{"compound": "BaAl2ZrO6", "space_group": "R32, rhombohedral", "system": "under an applied pressure of 3 GPa", "method": "HSE06@PBE", "calculated minimum vertical band gap [eV]": 5.035}
{"compound": "MgTi2N", "space_group": "C2/m, monoclinic", "method": "r2SCAN", "average Ti-site bond length (3 nearest neighbors) [Å]": 2.079}
{"compound": "TiPt2Al", "space_group": "Fm-3m", "method": "r2SCAN", "mean density of states in a window of roughly ±0.2 eV centred on EF [states/eV per atom]": 0.746, "mean magnitude of the group velocity on the Fermi surface [10⁵ m/s]": 4.250}
{"compound": "1T-silicon ditelluride", "space_group": "P-3m1, trigonal", "system": "+2.4% [1-100] uniaxial strain", "method": "r2SCAN+D3(BJ)", "avg. transverse strain εT [%]": -0.812}
{"compound": "Hf4Zn2Cd5", "space_group": "P2/m, monoclinic", "method": "PBEsol", "lowest zone-centre optic mode frequency (negative when imaginary) [cm-1]": 46.85}
{"compound": "KBaBi", "space_group": "P-62m, hexagonal", "method": "AM05", "remark": "doubtful: the gap is so narrow that the bands may be inverted", "conduction-band effective mass [m_0]": 0.07}
{"compound": "CsCdBiBr6", "space_group": "P-31c, trigonal", "method": "HSE06", "atomic volume [Å^3/atom]": 42.4}
{"compound": "potassium hexafluorobismuthate", "space_group": "R-3, rhombohedral", "method": "PBEsol+SOC", "conduction-band effective mass [m_0]": 1.09}
{"compound": "VSn2PtTe8", "space_group": "P-3m1, trigonal", "method": "TM", "remark": "doubtful: it includes the strain energy of another functional's geometry", "heat of formation [eV per atom]": -0.25}
{"compound": "Ca3NbN3", "space_group": "Cmcm, orthorhombic", "method": "LDA", "calculated minimum vertical band gap [eV]": 0.785}
{"compound": "V2Mo2O7", "space_group": "C2/m", "method": "PET-OMat-S (machine-learned potential)", "remark": "doubtful: it relaxed to a cell whose proportions differ from the given one's by over 8%", "atomic volume [Å^3/atom]": 13.7}
{"compound": "strontium orthostannate", "space_group": "P42/ncm, tetragonal", "system": "biaxial ε∥ = +2.4%, (001) plane", "experiment": "unstrained Sr2SnO4 (Cmce): optical gap 4.6 eV (roughly, at an unstated temperature, by optical absorption)", "method": "HSE06", "calculated VBM–CBM gap [eV]": 4.28}
{"compound": "CaGe2S3", "space_group": "I4/mmm, tetragonal", "method": "TASK", "conduction-band effective mass [m_0]": 0.17}
{"compound": "bismuth(III) selenide", "space_group": "C2/m, monoclinic", "system": "under an applied pressure of 2 GPa", "experiment": "Bi2Se3 (R-3m) at ambient pressure: volume 28.38 Å³/atom (diffraction)", "method": "vdW-DF2", "atomic volume [Å^3/atom]": 30.8}
{"compound": "Ca4Pt4Si3Ge", "space_group": "R3", "method": "PBEsol", "mean density of states in a window of roughly ±0.4 eV centred on EF [states/eV per atom]": 0.293}
{"compound": "CuAu-I-type PtMn", "experiment": "a = 2.827 Å (β1, primitive tetragonal, 50 at.% Pt, c/a = 1.298, X-ray diffraction)", "method": "PBEsol", "remark": "doubtful: the run may have ended in a false, metastable or unconverged electronic or spin state", "cell length a [Å]": 2.741, "c-axis lattice parameter [Å]": 3.714, "crystallographic density Dx [g/cm3]": 14.88, "average nearest-neighbor distance [Å]": 2.684}